r2SCAN+rVV10 predicts that SnGeO₂ (P4/nmm, no. 129) (+4.5% biaxial strain in the (001) plane, other dimensions held) has a calculated smallest direct gap of 2.047 eV.
GFN1-xTB (tight binding) gives Ge5Si3 (R3m) (+3% biaxial strain in the (0001) plane) (remark: doubtful: the gap is so narrow that the bands may be crossed or inverted) a calculated smallest direct gap of 0.085 eV.
hybrid DFT (HSE06) gives SnPbSrBaO₆ (P3m1, no. 156) a calculated smallest direct gap of 3.061 eV.
PW91 predicts that TiNiGe (F-43m) (on the lattice of TiNiSn) has a calculated smallest direct gap of 1.280 eV.
DFT-PBE predicts that Cs2LiInCl6 (P4/mmm) (+1.6% biaxial strain in the (001) plane) has a calculated smallest direct gap of 1.263 eV.
GW (G0W0 from PBE) predicts that SnO₂ (stannic oxide) (P4₂/nmc, no. 137) has a calculated smallest direct gap of 2.051 eV. Experimentally, SnO2 (rutile, P42/mnm) has a band gap of 3.5 eV.
hybrid DFT (HSE06) predicts that SnSi₃O₈ (P3m1, no. 156) (on the lattice of GeSi3O8) has a calculated smallest direct gap of 5.640 eV.
DFT (LDA) gives Al3GaN4 (P3m1) (at 3 GPa) a calculated smallest direct gap of 3.268 eV. Measurements on Al0.75Ga0.25N (alloy, wurtzite, P63mc) find a band gap of 5.25 eV (film, 300 K, deep-UV photoluminescence).
HSE06@PBE gives YAgCs₂Cl₆ (Fm3̄m, no. 225) (+1.5% uniaxial strain along [001]) a calculated smallest direct gap of 5.872 eV.
PBE+D3 gives zinc-blende GaP (F-43m) a calculated smallest direct gap of 1.736 eV. Measurements on it find a smallest direct gap of 2.8 eV.
TASK gives Si₃H (P3̄m1, no. 164) (+1% biaxial strain in the (0001) plane) a calculated smallest direct gap of 1.970 eV.
DFT-PBEsol gives GeSi3O8 (C2) a calculated smallest direct gap of 4.643 eV.